We ran PBEsol on Ag7Mg [P-6m2, No. 187] (in the Li7Mg lattice) and found that its density of states within about 0.2 eV of the Fermi level is 0.347 states/eV per atom.

We ran PW91 on CuSbF4 [Cmmm, No. 65] (remark: doubtful) and found that its density of states within about 0.2 eV of the Fermi level is 0.441 states/eV per atom.

When Sb [Fm-3m] is calculated with SCAN, the density of states within about 0.2 eV of the Fermi level is 0.675 states/eV per atom and the mean Fermi velocity is 14.26 10⁵ m/s.

When Pb2NbZrO6 [P4/mmm] (+2% biaxial strain in the (001) plane) is calculated with PBE, the density of states within about 0.2 eV of the Fermi level is 0.375 states/eV per atom, the energy relative to the unstrained cell is 10.40 meV/atom and the mean in-plane stress, positive in tension is 5.512 GPa.

We ran PBEsol on RuCuAl4 [P4/mmm, No. 123] and found that its density of states within about 0.2 eV of the Fermi level is 0.344 states/eV per atom.

When GeSi2C2Sn [Imm2, No. 44] is calculated with r2SCAN+rVV10, the density of states within about 0.2 eV of the Fermi level is 0.232 states/eV per atom.

We ran r²SCAN on ordered AlP0.5As0.5 [R-3m, No. 166] and found that its density of states within about 0.2 eV of the Fermi level is 0.284 states/eV per atom and its mean Fermi velocity is 7.079 10⁵ m/s.

We ran PBE on VCd2Ge [P4/mmm, No. 123] and found that its density of states within about 0.2 eV of the Fermi level is 0.936 states/eV per atom, its mean Fermi velocity is 3.319 10⁵ m/s, its spin polarisation near the Fermi level is 60.09 % and its largest spin moment on one atom is 2.076 μB.

Experiment gives CrN (Fm-3m) an ordered moment of 2.4 μB (for Cr, in the orthorhombic phase below the Néel point, by neutron diffraction). We ran r²SCAN on rock-salt CrN [Fm-3m] (remark: not the ground state) and found that its density of states within about 0.2 eV of the Fermi level is 0.294 states/eV per atom, its mean Fermi velocity is 2.795 10⁵ m/s, its spin polarisation near the Fermi level is 72.81 % and its largest spin moment on one atom is 2.870 μB.

When ZrPtGe2 [Pmn21] is calculated with WC, the density of states within about 0.2 eV of the Fermi level is 0.411 states/eV per atom.

When Zr4CdAlC2 [P-6m2, No. 187] ((0001) in-plane biaxial strain of +1.5%, no out-of-plane cell relaxation) is calculated with PBE, the density of states within about 0.2 eV of the Fermi level is 0.598 states/eV per atom, the energy relative to the unstrained cell is 6.743 meV/atom and the mean in-plane stress, positive in tension is 4.351 GPa.

When TiNiSi2 [Pmn21] (+1.6% biaxial strain in the (001) plane) is calculated with PBE, the density of states within about 0.2 eV of the Fermi level is 0.380 states/eV per atom.